formula & symmetry & system & method & remark & result & measured \\
\hline
TaRu2Co & Pmm2 & - & HSE06 & - & theoretical band gap 0.00 eV & - \\
AuS$_3$SnY & Cmcm, no. 63 & - & r²SCAN & - & energy of formation -1.18 eV per atom & - \\
Ca$_2$S$_6$SnZr & P2$_1$/c, no. 14 & biaxially strained by +1.6% in the (001) plane, cell otherwise fixed & HSE06@PBE & - & theoretical smallest direct gap 1.426 eV & - \\
ZrSiS4 & I41/amd & at 4 GPa & rSCAN & - & theoretical band gap 1.93 eV & - \\
C$_6$H$_6$Ga$_2$F$_2$O$_4$ & P-1, no. 2 & - & LDA & - & theoretical band gap 3.42 eV & - \\
BiISe & P2$_1$/m, no. 11 & under biaxial strain of +1% in the (100) plane & DD-RSH-CAM & - & theoretical band gap 1.93 eV & unstrained BiISe (Pnma): band gap 1.29 eV (powder, diffuse reflectance) \\
Al$_6$AsGa$_2$N$_6$P & Cm, no. 8 & under uniaxial strain of +1% in the [100] direction & r²SCAN & - & longest distance from P to its first shell of neighbours 2.293 Å; mean transverse strain -0.209 % & - \\
AsBaPd$_2$Sb & I4/mmm, no. 139 & sheared by +6.75% between the [001] and [110] axes & SG4 & - & density of states within about 0.2 eV of the Fermi level 0.456 states/eV per atom & - \\
Al2Ga2N3As & P3m1 & -1.2% uniaxial strain along [0001] & HSE06 & - & density of states within about 0.2 eV of the Fermi level 0.039 states/eV per atom & - \\
Au$_2$HgSSiTe$_3$ & Cm, no. 8 & - & PBE0-1/3 & - & theoretical band gap 1.92 eV & - \\
RuPtCoAl3 & P4mm & -1.5% biaxial strain in the (001) plane & r²SCAN & - & density of states within about 0.2 eV of the Fermi level 0.293 states/eV per atom; spin polarisation near the Fermi level 8.34 %; largest spin moment on one atom 0.606 μB & - \\
Mg3PdGa3Sn2 & P-62m & - & AM05 & - & density of states within about 0.2 eV of the Fermi level 0.343 states/eV per atom & - \\
AuNiSn & P-62m, no. 189 & - & MACE-MPA-0 (machine-learned potential) & - & energy of formation 0.01 eV per atom & - \\
Au$_4$CuIn$_4$ & I-42m, no. 121 & - & optB88-vdW & doubtful: it includes the strain energy of another functional's geometry & energy of formation -0.10 eV per atom & - \\
BaCu$_2$Ni & R-3m, no. 166 & - & PBEsol & - & bulk modulus 65 GPa & - \\
InNbO$_4$ & P-1, no. 2 & - & r2SCAN+rVV10 & doubtful: the cell isn't fully relaxed & energy of formation -2.51 eV per atom & - \\
MnRbSb & P4/nmm, no. 129 & at the lattice parameters of RbMnBi & rev-vdW-DF2+SOC & - & net moment 0.00 μB per atom & - \\
Ga$_6$La$_3$Mg$_5$Sc & F222, no. 22 & - & r²SCAN & - & density of states within about 0.4 eV of the Fermi level 0.482 states/eV per atom & - \\
Ga$_5$P$_4$Sb & R3m, no. 160 & - & r²SCAN & doubtful: the gap is so narrow that the bands may be inverted & mean electron mass 0.18 electron masses & - \\
HfS$_3$Se$_5$Sn$_3$ & P3m1, no. 156 & under biaxial strain of -1% in the (0001) plane & HLE17 & - & theoretical band gap 0.92 eV & - \\
Bi$_2$MnO$_9$Pb$_3$ & P-3m1, no. 164 & - & TM & - & volume 14.4 Å³ per atom & - \\
GaNiO$_3$ & P6$_3$/mmc, no. 194 & - & MACE-MPA-0 (machine-learned potential) & - & elastic constant C44 45.45 GPa; Poisson's ratio (Hill average) 0.384; longitudinal speed of sound in a polycrystal 6.259 km/s; transverse speed of sound in a polycrystal 2.713 km/s; elastic Debye temperature 416.4 K & - \\
ScIrRu2 & P4/mmm & - & PBEsol & - & density of states within about 0.2 eV of the Fermi level 1.166 states/eV per atom; mean Fermi velocity 3.996 10⁵ m/s; shear modulus (Hill average) 95.44 GPa; Young's modulus (Hill average) 253.0 GPa; elastic constant C11 335.0 GPa; elastic constant C12 193.4 GPa & - \\
Mg3Hg2Te5 & I-4m2 & - & HSE06 & - & theoretical smallest direct gap 1.404 eV; hole mass (harmonic mean over directions) 0.332 m_e & - \\